Simulation summary

Q: What does HSE03 give for Sb2AlAs3 [P3m1]?
A: The theoretical band gap is 0.00 eV.

Task: estimate the DFT (r2SCAN) result for Al6N5P [P3m1] (under biaxial strain of +2% in the (0001) plane, other dimensions fixed).
Answer: density of states within about 0.4 eV of the Fermi level 0.029 states/eV per atom, energy relative to the unstrained cell 11.67 meV/atom and mean in-plane stress, positive in tension 7.708 GPa

Task: estimate the DFT-PBEsol result for B5P3AsSb [R3m] (remark: doubtful: it relaxed to a cell whose proportions differ from the given one's by over 8%).
Answer: formation energy -0.09 eV per atom

Q: What does WC give for Ti3ReTe8 [P-6m2] (at 0.5 GPa)?
A: The density of states within about 0.4 eV of the Fermi level is 0.625 states/eV per atom.

Task: estimate the DFT-PBEsol result for cobalt ruthenium silicide (CoRu2Si6) [P-3m1].
Answer: density 5.666 g/cm³, mean distance to the nearest neighbour 2.343 Å, lattice constant a 3.738 Å, lattice constant c 10.41 Å and mean distance from the Ru site to its 8 nearest neighbours 2.457 Å

Experimentally, MoO2 (P21/c) has a volume of 10.96 Å³/atom (diffraction).
Task: estimate the rev-vdW-DF2 result for molybdenum oxide (MoO2) [Fm-3m].
Answer: volume 10.0 Å³ per atom

Q: What does DFT (r2SCAN) give for ZrTa2C3 [P-3m1] (+1.6% uniaxial strain along [0001])?
A: The mean transverse strain is -0.381 %.

When unstrained Ge2Bi2Te5 (trigonal, P-3m1) is measured, the density is 7.244 g/cm³ (from X-ray cell).
Task: estimate the DFT (r2SCAN) result for Ge2Bi2Te5 [Cm] (+1.5% uniaxial strain along [100]).
Answer: lattice constant a 13.98 Å, lattice constant b 6.170 Å, lattice constant c 9.789 Å, density 6.569 g/cm³, mean distance to the nearest neighbour 2.850 Å and shortest distance from Bi to its first shell of neighbours 2.931 Å

Q: What does DFT-PBEsol give for AlBN2 [P-4m2] (biaxial ε∥ = -1%, (110) plane) (remark: without LO-TO splitting)?
A: The highest zone-center phonon frequency is 947 cm⁻¹.

Q: What does optB88-vdW give for ZrTiNb2N4 [R3m] (+2% biaxial strain in the (0001) plane, other dimensions held)?
A: The density of states within about 0.2 eV of the Fermi level is 0.420 states/eV per atom.

Q: What does PET-OMat-S (machine-learned potential) give for the Fe-Co-Pt-Ni compound Fe2Co2PtNi [Amm2]?
A: The volume is 12.0 Å³ per atom.

Q: What does DFT (r2SCAN) give for HfZrTiSiO8 [P2] (biaxial ε∥ = +2%, (100) plane)?
A: The energy relative to the unstrained cell is 6.832 meV/atom and the mean in-plane stress, positive in tension is 4.749 GPa.

Q: What does DFT (LDA) give for In3Al3N5P [P3m1] (biaxial ε∥ = +0.8%, (0001) plane)?
A: The density of states within about 0.4 eV of the Fermi level is 0.105 states/eV per atom.

Experimentally, LiNbO3 (R3c) has a volume of 10.62 Å³/atom (293 K, diffraction).
Q: What does SevenNet-0 (machine-learned potential) give for lithium niobium oxide (LiNbO3) [R3] (R3 ordering, 43% unlike pairs)?
A: The volume is 12.2 Å³ per atom.

In experiments on BaTiO3 (P4mm), the band gap is 3.3 eV (n-type).
Q: What does DFT (LDA) give for rhombohedral BaTiO3 (under an applied pressure of 3 GPa)?
A: The theoretical band gap is 2.01 eV.

Task: estimate the MACE-MPA-0 (machine-learned potential) result for lanthanum titanium aluminum oxide (LaTi2AlO6) [Pmn21].
Answer: formation energy -3.01 eV per atom

Task: estimate the SevenNet-l3i5+D3(BJ) (machine-learned potential) result for W3MoS3Se5 [P3m1] (uniaxial strain ∥ [11-20]: -1%).
Answer: energy relative to the unstrained cell 0.800 meV/atom and uniaxial stress, positive in tension -1.338 GPa

Q: What does MACE-MPA-0 (machine-learned potential) give for Zn3N2O8 [P21/c] (remark: without LO-TO splitting)?
A: The highest zone-center phonon frequency is 948 cm⁻¹.

Task: estimate the optB88-vdW result for 1T-TaSe2 (biaxial ε∥ = -2%, (0001) plane).
Answer: density of states within about 0.2 eV of the Fermi level 0.527 states/eV per atom, mean Fermi velocity 5.124 10⁵ m/s, energy relative to the unstrained cell 7.865 meV/atom and mean in-plane stress, positive in tension -3.038 GPa

Task: estimate the DFT-PBEsol result for an ultrathin sheet of Bi2Te2Se (strained +1.6% along both in-plane axes).
Answer: hole mass (harmonic mean over directions) 0.574 m_e, energy relative to the unstrained cell 3.698 meV/atom and mean in-plane stress, positive in tension 1.170 N/m

Q: What does DFT-PBEsol give for CoPdNi2 [Pmm2] (-1.2% biaxial strain in the (010) plane)?
A: The density of states within about 0.2 eV of the Fermi level is 1.396 states/eV per atom, the mean Fermi velocity is 2.210 10⁵ m/s, the spin polarisation near the Fermi level is -78.27 %, the largest spin moment on one atom is 1.783 μB, the energy relative to the unstrained cell is 4.179 meV/atom and the mean in-plane stress, positive in tension is -4.955 GPa.

Task: estimate the MACE-MPA-0 (machine-learned potential) result for TiSiC2 [P63mc].
Answer: lowest optical phonon at the zone centre (negative if imaginary) 97.35 cm⁻¹

Q: What does PBE0@PBE give for AlNbN2Br2 [Pm]?
A: The theoretical smallest direct gap is 3.982 eV.

Task: estimate the LDA+U result for barium copper oxide (BaCu2O2) [I41/amd] (biaxial ε∥ = -4.5%, (100) plane).
Answer: hole mass (harmonic mean over directions) 0.684 m_e, energy relative to the unstrained cell 41.55 meV/atom and mean in-plane stress, positive in tension -10.01 GPa

Q: What does DFT-PBEsol give for In2Ga3As5 [R3m] (on the lattice of In2Ga3P5)?
A: The mean distance to the nearest neighbour is 2.408 Å and the mean distance from the As site to its 4 nearest neighbours is 2.436 Å.

Task: estimate the DFT (LDA) result for NiCuAl2 [R3m] (remark: doubtful: it includes the strain energy of another functional's geometry).
Answer: formation energy -0.08 eV per atom

Q: What does DFT-PBEsol give for tantalum niobium tungsten carbide (Ta2NbW2C5) [C2/m] (uniaxial strain ∥ [001]: +0.75%)?
A: The volume is 10.7 Å³ per atom.

Q: What does DFT-PBE give for cubic LaAlO3 (under biaxial strain of +2.4% in the (001) plane, other dimensions fixed)?
A: The energy relative to the unstrained cell is 17.07 meV/atom and the mean in-plane stress, positive in tension is 9.512 GPa.

Task: estimate the DFT-PBEsol result for tantalum niobium carbide (TaNbC2) [P-6m2] (ε = +3% along [11-20], all other strain components zero).
Answer: density of states within about 0.2 eV of the Fermi level 0.452 states/eV per atom, mean Fermi velocity 6.001 10⁵ m/s and uniaxial stress, positive in tension 9.495 GPa

Task: estimate the DFT (LDA) result for ZnCdC2O6 [R-3].
Answer: mean electronic relative permittivity 3.510, long-wavelength refractive index (mean over directions) 1.873 and birefringence (extraordinary less ordinary index) -0.256

As measured, Ta2O5 (rhombic) has a density of 8.2 g/cm³.
Q: What does DFT-PBEsol give for tantalum oxide (Ta2O5) [Pmm2]?
A: The lattice constant a is 3.834 Å, the lattice constant b is 7.310 Å, the lattice constant c is 6.188 Å, the density is 8.461 g/cm³ and the mean distance to the nearest neighbour is 1.934 Å.

Task: estimate the r2SCAN+D3(BJ) result for cesium palladium iodide (Cs2PdI6) [Fm-3m] (uniaxial strain ∥ [110]: +2%).
Answer: energy relative to the unstrained cell 0.815 meV/atom and uniaxial stress, positive in tension 0.308 GPa